DFT results

## indium gallium aluminum nitride In$_2$GaAlN$_4$ in I-4
DFT-PBE results
calculated band gap: 1.0 eV

## GeSc$_2$Se$_2$Te$_2$ in Imm2
MACE-MPA-0 (machine-learned potential) results
remark: without LO-TO splitting
top optical phonon: 221 cm-1

## titanium vanadium oxide TiVO$_4$ in Cmmm, under biaxial strain of +3% in the (001) plane, other dimensions fixed
DFT-PBE results
spin polarisation near the Fermi level: 99.72 %
largest spin moment on one atom: 0.998 μB
energy relative to the unstrained cell: 21.11 meV/atom
mean in-plane stress, positive in tension: 10.27 GPa

## vanadium tin telluride VSnTe$_4$ in P2/m
PBE+D3(BJ) results
mean distance from the Te site to its 3 nearest neighbours: 2.841 Å

## cesium gold selenide CsAu$_3$Se$_2$ in P-3m1, -2.25% isotropic strain within the (10-10) plane
MACE-MPA-0+D3(BJ) (machine-learned potential) results
lowest optical phonon at the zone centre (negative if imaginary): 32.15 cm⁻¹

## gamma-tritin tetranitride
DFT-HSE06 results
calculated band gap: 1.6 eV
experiment: band gap 1.55 eV (γ, spinel)

## hafnium tantalum oxide HfTa$_3$O$_8$ in Pmmm, -1.5% [010] uniaxial strain
PET-MAD-S 1.6 (machine-learned potential) results
energy relative to the unstrained cell: 3.115 meV/atom
uniaxial stress, positive in tension: -5.774 GPa

## RbC8 in P6/mmm, +3% biaxial strain in the (0001) plane, other dimensions held
DFT-PBE results
density of states within about 0.2 eV of the Fermi level: 0.252 states/eV per atom
energy relative to the unstrained cell: 46.00 meV/atom
mean in-plane stress, positive in tension: 16.54 GPa

## Nb$_2$CGe in R-3m
SevenNet-0 (machine-learned potential) results
elastic constant C44: 62.69 GPa
Poisson's ratio (Hill average): 0.368
longitudinal speed of sound in a polycrystal: 5.800 km/s
transverse speed of sound in a polycrystal: 2.648 km/s
elastic Debye temperature: 362.9 K

## WO$_3$ (tungstia) in P-42$_1$m
BLYP results
remark: doubtful
hole mass (harmonic mean over directions): 1.598 m_e

## niobium tin sulfide NbSnS$_4$ in P2/m, -1.5% [010] uniaxial strain
PBE+D3(BJ) results
longest distance from S to its first shell of neighbours: 2.636 Å
mean transverse strain: 0.342 %

## NbZr3O8 in P-4m2, -3% biaxial strain in the (001) plane, other dimensions held
DFT-PBEsol results
mean distance to the nearest neighbour: 2.044 Å
shortest distance from O to its first shell of neighbours: 2.020 Å
longest distance from O to its first shell of neighbours: 2.592 Å

## HfSiS in P4/nmm, +1% isotropic strain within the (001) plane
DFT-PBEsol results
lowest optical phonon at the zone centre (negative if imaginary): 97.82 cm⁻¹

## InSbSe$_2$Te in R3m
DFT (LDA) results
shear modulus (Hill average): 15.58 GPa
Young's modulus (Hill average): 41.71 GPa
elastic constant C11: 87.91 GPa
elastic constant C12: 39.55 GPa
elastic constant C13: 29.52 GPa

## h-boron nitride, -2.4% [0001] uniaxial strain, lateral dimensions fixed
DFT (LDA) results
energy relative to the unstrained cell: 0.985 meV/atom
uniaxial stress, positive in tension: -0.906 GPa

## sodium platinum oxide Na$_2$PtO$_2$ in Immm, +1% [001] uniaxial strain
DFT-PBE results
remark: without LO-TO splitting
top optical phonon: 526 cm-1

## niobium tin selenide NbSnSe$_4$, 2D sheet, lattice parameters set to NbSnS$_4$ values
DFT-PBE results
mean distance to the nearest neighbour: 2.617 Å
height between the outermost atoms: 3.273 Å
mean distance from the Se site to its 3 nearest neighbours: 2.663 Å

## CsRb3I2Br2 in I4/mmm
DFT (LDA) results
remark: without LO-TO splitting
top optical phonon: 112 cm-1

## ordered Sn$_{0.125}$Si$_{0.875}$C in R3m
DFT-PBEsol results
calculated band gap: 0.5 eV

## Ta in Im-3m, +2.4% uniaxial strain along [110]
DFT-r2SCAN results
volume: 18 Å³/atom
experiment: unstrained Ta (Im-3m): volume 18.06 Å³/atom (diffraction)

## delafossite LuAgO$_2$
HSE06@PBE results
calculated smallest direct gap: 4.585 eV

## Ba2AsTaO6 in P4/mmm
DFT-PBE results
remark: doubtful: it includes the strain energy of another functional's geometry
energy of formation: -2.5 eV/atom

## PbSnO2, sheet
DFT-PBE results
lattice constant a: 4.154 Å
lattice constant b: 7.397 Å
mean distance to the nearest neighbour: 2.220 Å
height between the outermost atoms: 2.463 Å
shortest distance from Pb to its first shell of neighbours: 2.347 Å
longest distance from Pb to its first shell of neighbours: 2.370 Å

## alpha-mercury(II) sulfide, -2% isotropic strain within the (0001) plane
revPBE+D3(BJ) results
volume: 22 Å³/atom
experiment: unstrained HgS (P3221): volume 23.55 Å³/atom (diffraction)